Computed values

compound & space group & case & theory & mean atomic volume [Å^3/atom] & experimental value \\
\hline
rhombohedral LaNaTe₂ & R3m, No. 160 & - & WC & 35 & - \\
tetragonal CuMoTiHf & P4mm, No. 99 & - & PET-OMat-S (machine-learned potential) & 17 & - \\
trigonal Hg₄SSeTe₂ & P3m1, No. 156 & - & PBEsol & 31 & - \\
cubic Au₃Ru & Pm3̄m, No. 221 & - & PET-OMat-S (machine-learned potential) & 17 & - \\
monoclinic Sr₄AsSbBr₂ & P2/m, No. 10 & - & optB88-vdW & 35 & - \\
cubic BP & - & -3.6% uniaxial strain parallel to [001] & BLYP & 12 & unstrained BP (F-43m): volume 11.68 Å³/atom (diffraction) \\
HfTi2C2 & Immm & - & r²SCAN & 13 & - \\
orthorhombic WMo₃N₂ & Pmm2, No. 25 & +2% uniaxial strain parallel to [001] & r2SCAN+SOC & 12 & - \\